Computed values

In2AlGaSSe3 [P3m1], -1.6% uniaxial strain along [1-100] / PET-MAD-S 1.6+D3(BJ) (machine-learned potential) / volume: 25.9 Å³/atom
Cu2NiSn [Pm, no. 6] / DFT-PBE / volume: 14.3 Å³/atom [expt.: Cu2NiSn (Fm-3m): volume 13.26 Å³/atom (diffraction)]
MoW2NbC4 [Pmm2, no. 25], 5 GPa / DFT-PBEsol / volume: 10.4 Å³/atom
AuBi3 [Pm-3m] / SevenNet-0 (machine-learned potential) / volume: 28.3 Å³/atom
ordered Mg0.25Zn0.75O [Pm, no. 6], 4 GPa / DFT-PBE / volume: 12.0 Å³/atom
ordered Sn0.5Si0.5O2 [Cc, no. 9], +2.4% strain applied along the [010] axis / rigid-ion Morse (force field) (remark: doubtful: it relaxed to a cell whose proportions differ from the given one's by over 8%) / volume: 16.9 Å³/atom
CoNiCu [Imm2, no. 44] / DFT-PBEsol / volume: 10.7 Å³/atom
layered LiNiO2, biaxial ε∥ = -0.8%, (0001) plane / PET-OMat-S (machine-learned potential) / volume: 8.6 Å³/atom